First-principles data

MS2 gives LaVI5O16 [P21/c, no. 14] an a-axis length of 7.460 Å, a b-axis lattice constant of 18.042 Å, a unit-cell parameter c of 12.647 Å and a β of 124.08 degrees.

OFR2 gives orthorhombic ZnSiN2 [Pna21] an a-axis length of 5.241 Å, a b-axis lattice constant of 6.245 Å and a unit-cell parameter c of 5.033 Å. When it is measured, a = 5.246, b = 6.28, c = 5.022 Å (powder XRD, on the paper's own axes).

BLYP predicts that NaInO2 [R-3m, no. 166] has an a-axis length of 3.320 Å and a unit-cell parameter c of 16.722 Å. Measurements on NaInO2 (R-3m) find a = 3.235, c = 16.35 Å (CsCl2I type).

optB88-vdW predicts that IrS2 [Pnma] has an a-axis length of 20.106 Å, a b-axis lattice constant of 3.610 Å and a unit-cell parameter c of 5.697 Å. Measurements on it find a = 19.791, b = 3.567, c = 5.624 Å (diffraction, on the paper's own axes).

LAK gives KAg11V4O16 [Pbca, no. 61] an a-axis length of 10.576 Å, a b-axis lattice constant of 17.164 Å and a unit-cell parameter c of 10.861 Å.

PBE gives rock-salt RbF an a-axis length of 5.744 Å. In the lab, it shows a = 5.64 Å (cF8).

BLYP gives rock-salt EuSe an a-axis length of 6.256 Å. Experiment gives it a = 6.196 Å (powder XRD).

PBEsol predicts that bixbyite La2O3 has an a-axis length of 11.275 Å. In the lab, it shows a = 11.414 Å (cubic, X-ray powder diffraction).

PBE+D3 gives monoclinic TlGaSe2 [C2/c] (remark: D3 may have made this false; it relaxed far from the starting structure) an a-axis length of 10.856 Å, a b-axis lattice constant of 10.835 Å, a unit-cell parameter c of 15.980 Å and a β of 103.17 degrees. Measurements on TlGaSe2 (C2/c) find a = 10.772, b = 10.771, c = 15.636 Å (monoclinic layered, literature crystal structure, on the paper's own axes).

r²SCAN gives IrSi3 [P63mc, no. 186] an a-axis length of 4.729 Å and a unit-cell parameter c of 6.391 Å. Experiment gives it a = 4.35, c = 6.63 Å (hexagonal).

AM05 predicts that KB3O5 [P21/c, no. 14] has an a-axis length of 9.466 Å, a b-axis lattice constant of 6.697 Å, a unit-cell parameter c of 21.268 Å and a β of 93.92 degrees.

r²SCAN+D4 predicts that Bi4O3(BO3)2 [P21/c, no. 14] has an a-axis length of 11.096 Å, a b-axis lattice constant of 6.597 Å, a unit-cell parameter c of 11.045 Å and a β of 91.02 degrees.

vdW-DF-cx predicts that spinel FeCr2S4 has an a-axis length of 9.770 Å. Experimentally, it has a = 9.966 Å (daubreeite, spinel type, 298 K, X-ray diffraction).

B3LYP predicts that La10OSe14 [I41/acd, no. 142] has an a-axis length of 16.221 Å and a unit-cell parameter c of 21.516 Å. Experimentally, La10OSe14 (I41/acd) has a = 15.888, c = 21.014 Å (153 K, diffraction).

LDA predicts that full-Heusler Co2TiSi has an a-axis length of 5.621 Å. Experimentally, it has a = 5.743 Å.

PBE gives GdFe3(BO3)4 [R32, no. 155] an a-axis length of 9.638 Å and a unit-cell parameter c of 7.692 Å. In the lab, it shows a = 9.52, c = 7.544 Å (297 K, diffraction).